Computed values

Calculations on GaVTe4 (space group P2/m, monoclinic) with PW91 yield a density of states within about 0.4 eV of the Fermi energy of 0.557 states/eV per atom and a largest local magnetic moment (spin contribution) of 1.604 μ_B.
With PBE, we obtain for MoReS3Se (space group P-6m2, hexagonal) (remark: doubtful: it includes the strain energy of another functional's geometry) a ΔHf of -0.52 eV atom⁻¹.
With r2SCAN, we obtain for HfZrTi2S8 (space group C2/m, monoclinic) (on the lattice of HfZrSn2S8) a mean nearest-neighbour distance of 2.498 Å and an average Ti-site bond length (6 nearest neighbors) of 2.485 Å.
Calculations on AlTa5C6 (space group P-3m1, trigonal) with PET-OMat-S (machine-learned potential) yield a B0 of 290 GPa.
Calculations on ZrNbAg2 (space group Amm2, orthorhombic) with r2SCAN yield a ΔHf of 0.17 eV atom⁻¹.
With MACE-MPA-0 (machine-learned potential), we obtain for Bi2RuFeO6 (space group R3, rhombohedral) (remark: not the ground state) a lowest optical phonon frequency at Γ (imaginary shown as negative) of 75.17 cm-1.
With rVV10, we obtain for RhCo (space group P-6m2, hexagonal) (+1.5% biaxial strain in the (11-20) plane, other dimensions held) a N(EF) of 1.100 states/eV per atom, a mean Fermi speed of 3.575 10⁵ m/s, a spin polarization near the Fermi level of -35.01 %, a largest local magnetic moment (spin contribution) of 1.957 μ_B, an E_strained − E_unstrained of 8.212 meV per atom and an average in-plane stress (tensile positive) of 6.915 GPa.
With HSE06, we obtain for Cu2InScO4 (space group P-31m, trigonal) (remark: doubtful: it includes the strain energy of another functional's geometry) a ΔE relative to the P-3m1 configuration of 15.11 meV per atom.
Calculations on Pt2IrIn (space group P4/mmm, tetragonal) with WC yield a density of states within about 0.2 eV of the Fermi energy of 0.718 states/eV per atom and a mean Fermi speed of 4.772 10⁵ m/s.
With PET-OMat-S (machine-learned potential), we obtain for TaNbN2 (space group P-6, hexagonal) (-1.6% biaxial strain in the (0001) plane) an E_strained − E_unstrained of 12.02 meV per atom and an average in-plane stress (tensile positive) of -10.47 GPa.
Calculations on Ag2YInSe4 (space group I-4, tetragonal) with SevenNet-l3i5 (machine-learned potential) yield a ΔHf of -0.75 eV atom⁻¹.
With WC, we obtain for Th2Sn (space group I4/mcm, tetragonal) (on the lattice of Th2Ge) a density of states within about 0.2 eV of the Fermi energy of 0.885 states/eV per atom.
Calculations on YAl2 (space group Fd-3m) (-0.5% biaxial strain in the (001) plane) with PBE yield a density of 3.920 g cm⁻³, a mean nearest-neighbour distance of 2.930 Å, a shortest Al nearest-neighbour distance of 2.770 Å, a longest center-to-vertex distance in the Al coordination polyhedron of 2.780 Å and a strain perpendicular to the (001) plane of 0.197 %. Experimentally, unstrained YAl2 (Fd-3m) has a density of 3.933 g/cm³ (X-ray density).
With PBE+D3(BJ), we obtain for In2SbAsSeTe5 (space group Pm, monoclinic) (+1% biaxial strain in the (001) plane) (remark: doubtful) a density of states within about 0.2 eV of the Fermi energy of 0.240 states/eV per atom.
With PBEsol, we obtain for NaLiBi2O6 (space group R3, rhombohedral) a density of 6.667 g cm⁻³, a mean nearest-neighbour distance of 2.126 Å, a lattice parameter a of 5.549 Å and a c-axis length of 15.24 Å.
With PBE0, we obtain for rhombohedral perovskite LaAlO3 (+1.5% uniaxial strain along [11-20]) a calculated minimum direct energy gap of 5.992 eV. When unstrained LaAlO3 (R-3c) is measured, the band gap is 5.6 eV (single crystal, optical measurement).
With LDA, we obtain for a sheet of ZrTiSe4 (remark: doubtful) a work function Φ of 5.58 eV.
Calculations on HfTiO4 (space group I4_1md, tetragonal) (+2.25% biaxial strain in the (001) plane) with PBEsol yield a cell volume per atom of 11.8 Å³/atom.
With BLYP+D3(BJ), we obtain for Ga7P3Sb4 (space group R3m, rhombohedral) a cell volume per atom of 25.5 Å³/atom.
Calculations on hexagonal Li3P (-0.5% biaxial strain in the (11-20) plane) with PBEsol yield a calculated minimum direct energy gap of 2.053 eV.
Calculations on chalcopyrite CuGaSe2 (space group I-42d, tetragonal) (+2% biaxial strain in the (001) plane) with PBE yield a strain perpendicular to the (001) plane of -2.328 %.
With r2SCAN, we obtain for MoCo2Al (space group P4/mmm) (on the lattice of TiCo2Al) a density of states within about 0.2 eV of the Fermi energy of 0.476 states/eV per atom, a mean Fermi speed of 2.957 10⁵ m/s, a spin polarization near the Fermi level of 84.02 %, a shear modulus (VRH average) of 111.0 GPa, an E_VRH of 288.8 GPa and an elastic tensor component C11 of 433.5 GPa.
With PBE, we obtain for La2Co2Cd (space group P4/mbm) a largest local magnetic moment (spin contribution) of 0.810 μ_B.
Calculations on cubic SrTiO3 (+1% biaxial strain in the (110) plane) with GW (G₀W₀@PBE) yield a calculated minimum direct energy gap of 3.456 eV. Experimentally, unstrained SrTiO3 (cubic perovskite, Pm-3m) has a smallest direct gap of 3.77 eV (single crystal, 300 K, spectroscopic ellipsometry).
Calculations on PtNiSi2 (space group Pmc2_1, orthorhombic) (-1% uniaxial strain along [010]) with WC (remark: doubtful: it includes the strain energy of another functional's geometry) yield an E_strained − E_unstrained of -0.653 meV per atom.
Calculations on Ti2ZrCN2 (space group P3m1) (+2% uniaxial strain along [1-100]) with WC yield a density of states within about 0.2 eV of the Fermi energy of 0.384 states/eV per atom.
With PBE, we obtain for YMgGe (space group Cmcm) a ΔHf of -0.58 eV atom⁻¹.
Calculations on Cd7S5Se2 (space group I-4m2) with LDA yield a harmonic mean of the directional hole effective masses of 0.201 m_e.
Calculations on NaLaSn2O6 (space group Fm-3m, cubic) (at 5 GPa) with r2SCAN yield a calculated minimum direct energy gap of 2.880 eV.
With WC, we obtain for a 2D sheet of WSe2 (+1% biaxial strain in its plane) an electron effective mass m* of 0.30 m_e.
Calculations on Sr2ZrTiO6 (space group P4/mmm) (at 6 GPa) with CHGNet 0.3.0+D3(BJ) (machine-learned potential) yield a cell volume per atom of 12.8 Å³/atom.
With MACE-MPA-0 (machine-learned potential), we obtain for SrPbTi2O6 (space group Pmm2, orthorhombic) (+1.5% shear strain between [001] and [100]) an E_strained − E_unstrained of 0.535 meV per atom and a tangential stress of 0.902 GPa.